fcc iridium, biaxial ε_∥ = -3%, (001) plane by PBE → DOS within ~0.2 eV of E_F 0.861 states/eV per atom, mean Fermi speed 8.340 10⁵ m/s, direction-averaged ω_p 11.15 eV, ħω_p,ab 11.00 eV, intraband plasma energy for polarisation parallel to the c axis 11.45 eV, orientation-averaged ρλ product 3.555 10⁻¹⁶ Ω m² [experiment: Ir (Fm-3m): product of resistivity and mean free path = 3.8 10⁻¹⁶ Ω m² (film, 295 K, by Fuchs' model, Fuchs-Sondheimer fit of resistivity against thickness)]
TiNbC in P3m1 by LDA → DOS within ~0.2 eV of E_F 0.966 states/eV per atom, mean Fermi speed 2.629 10⁵ m/s
fluorite-type lanthanum dihydride, biaxial ε_∥ = +1%, (001) plane by r2SCAN → DOS within ~0.2 eV of E_F 0.307 states/eV per atom, mean Fermi speed 5.302 10⁵ m/s, direction-averaged ω_p 3.951 eV, ħω_p,ab 3.914 eV, intraband plasma energy for polarisation parallel to the c axis 4.023 eV, orientation-averaged ρλ product 17.40 10⁻¹⁶ Ω m² [experiment: LaH2 (Fm-3m): plasma energy = 3.88 eV (film, ellipsometry)]
rhodium monotelluride in P63/mmc by r2SCAN+rVV10 → DOS within ~0.2 eV of E_F 0.565 states/eV per atom, mean Fermi speed 5.196 10⁵ m/s
cubic dimagnesium stannide by SCAN → DOS within ~0.2 eV of E_F 0.051 states/eV per atom
PdIn in Pm-3m by r2SCAN → DOS within ~0.2 eV of E_F 0.314 states/eV per atom, mean Fermi speed 11.54 10⁵ m/s, direction-averaged ω_p 8.027 eV, orientation-averaged ρλ product 8.976 10⁻¹⁶ Ω m²
TaNbCN in Pmm2 by r2SCAN → DOS within ~0.2 eV of E_F 0.523 states/eV per atom, mean Fermi speed 3.765 10⁵ m/s, direction-averaged ω_p 4.590 eV, orientation-averaged ρλ product 10.21 10⁻¹⁶ Ω m²
TiTa2NbGe4 in I-4m2 by LDA → DOS within ~0.2 eV of E_F 0.690 states/eV per atom
titanium diboride in P6/mmm, same cell size and shape as ZrB2 by PBE → DOS within ~0.2 eV of E_F 0.157 states/eV per atom, mean Fermi speed 4.382 10⁵ m/s
CuAl in Pm-3m by PBE → DOS within ~0.2 eV of E_F 0.348 states/eV per atom, mean Fermi speed 8.915 10⁵ m/s
SrAg2Ge2 in I4/mmm, same cell size and shape as SrAg2Si2 by r2SCAN → DOS within ~0.2 eV of E_F 0.283 states/eV per atom
TiNb2CN2 in I4/mmm by WC → DOS within ~0.2 eV of E_F 0.355 states/eV per atom
HfRuTi2N4 in P4mm, on the lattice of HfZrTi2N4 by PBEsol → DOS within ~0.2 eV of E_F 0.565 states/eV per atom
delta-Pd2Al3 in P-3m1 by PBEsol → DOS within ~0.2 eV of E_F 0.234 states/eV per atom, Voigt–Reuss–Hill shear modulus 71.65 GPa, Young's modulus (Voigt–Reuss–Hill average) 183.8 GPa, c11 230.1 GPa, c12 97.24 GPa, c13 86.91 GPa
MoVN2 in P-6m2 by PBEsol → DOS within ~0.2 eV of E_F 0.386 states/eV per atom, mean Fermi speed 3.801 10⁵ m/s, direction-averaged ω_p 4.353 eV, ħω_p,ab 5.267 eV, intraband plasma energy for polarisation parallel to the c axis 1.172 eV, orientation-averaged ρλ product 11.84 10⁻¹⁶ Ω m²
gamma-vanadium dihydride by r2SCAN → DOS within ~0.2 eV of E_F 0.460 states/eV per atom, mean Fermi speed 3.539 10⁵ m/s, direction-averaged ω_p 5.147 eV, orientation-averaged ρλ product 7.080 10⁻¹⁶ Ω m²